Simulation summary

crystal & symmetry & system & experiment & functional & remark & volume [Å³/atom] \\
\hline
SnSiO4 & F-43m & - & - & SevenNet-l3i5 (machine-learned potential) & - & 22.8 \\
Hf2ZrCN2 & Pm, monoclinic & - & - & SCAN & - & 11.9 \\
CrFeNiCu & P4mm, tetragonal & - & - & PBEsol & - & 11.0 \\
hexagonal FeGe & P6/mmm & spins alternating (0001) planes & FeGe (P213): volume 12.89 Å³/atom (diffraction) & PBE & - & 14.4 \\
Pt5PdGe2Si & Amm2 & - & - & PBEsol & - & 14.9 \\
SrBaTi2O6 & Fm-3m, cubic & - & - & SevenNet-0 (machine-learned potential) & - & 12.7 \\
SiC & P3m1, trigonal & - & SiC (24-layer polytype, R3m): volume 10.37 Å³/atom (diffraction) & PBEsol & - & 10.4 \\
wurtzite Si0.5Ge0.5 & P6_3mc, hexagonal & - & - & PBE & - & 22.1 \\
SnGeSeTe & P4mm & - & - & r2SCAN & - & 28.1 \\
Pt2Mo-type VNi2 & - & - & volume 11.57 Å³/atom (diffraction) & MEAM (force field) & doubtful: it relaxed to a cell whose proportions differ from the given one's by over 8% & 12.1 \\
Ge5SSe2Te2 & P1, triclinic & Cm ordering, 40% unlike pairs & - & PBEsol & - & 23.3 \\
Bi7As3 & Cm, monoclinic & under biaxial strain of -1% in the (010) plane & - & LDA & - & 29.4 \\